{"formula": "CdH2O2", "sg": "P-3m1", "case": "nanosheet, 1-layer slab", "xc": "DFT-r2SCAN", "IP [eV]": 4.6}
{"formula": "copper indium diselenide (CuInSe2)", "sg": "R3m", "case": "(11-20) surface, 4.1-Å-thick slab", "xc": "DFT-r2SCAN", "IP [eV]": 5.4, "experiment": "CuInSe2 (I-42d): ionisation energy 5.65 eV (single crystal, (011) face, photoelectron spectroscopy)"}
{"formula": "(010)-oriented AlGa2N3 surface", "sg": "Imm2", "case": "4.7-Å-thick slab", "xc": "DFT-PBEsol", "IP [eV]": 5.4}
{"formula": "cadmium telluride (CdTe)", "case": "(110) surface, 9.4-Å-thick slab", "xc": "HSE06@PBE", "IP [eV]": 5.7, "experiment": "ionisation energy 5.78 eV ((110) face)"}
{"formula": "tetragonal BaO2", "sg": "I4/mmm", "case": "(001) surface, 10.3 Å film", "xc": "r2SCAN+rVV10", "IP [eV]": 4.6}
{"formula": "MgZnO2", "sg": "P3m1", "case": "(11-20) surface, 9.9 Å film", "xc": "PBE+D3(BJ)", "IP [eV]": 5.8}
{"formula": "Sb2SeTe2", "sg": "R3m", "case": "nanosheet, 3L", "xc": "rev-vdW-DF2", "remark": "doubtful", "IP [eV]": 4.5}
{"formula": "Sr2ZrTiO6", "sg": "I4/m", "case": "(100) surface, 11.2 Å film", "xc": "DFT-PBEsol", "IP [eV]": 6.2}
{"formula": "calcium hydride fluoride (CaHF)", "sg": "F-43m", "case": "(110) surface, 11.5-Å-thick slab", "xc": "DFT-PBEsol", "IP [eV]": 4.8}
{"formula": "(001)-oriented rutile titanium dioxide surface", "sg": "P42/mnm", "case": "4.4-Å-thick slab", "xc": "DFT-HSE06", "IP [eV]": 6.3, "experiment": "ionisation energy 7.57 eV (single crystal, (001) face, UPS work function plus XPS valence-band edge)"}
{"formula": "alpha-Ga2O3", "sg": "R-3c", "case": "(0001) surface, 4.5 Å film", "xc": "optB86b-vdW", "IP [eV]": 6.4}
{"formula": "(001)-oriented rutile tin dioxide surface", "case": "9.7-Å-thick slab", "xc": "revPBE+D3(BJ)", "IP [eV]": 6.3, "experiment": "SnO2 (P42/mnm): ionisation energy 8.6 eV"}